KCN7 (P21/c): theory against experiment

Volume. Calculations give 14.72 Å³/atom with r2SCAN meta-GGA. Experiment gives 14.36 Å³/atom (100 K, diffraction).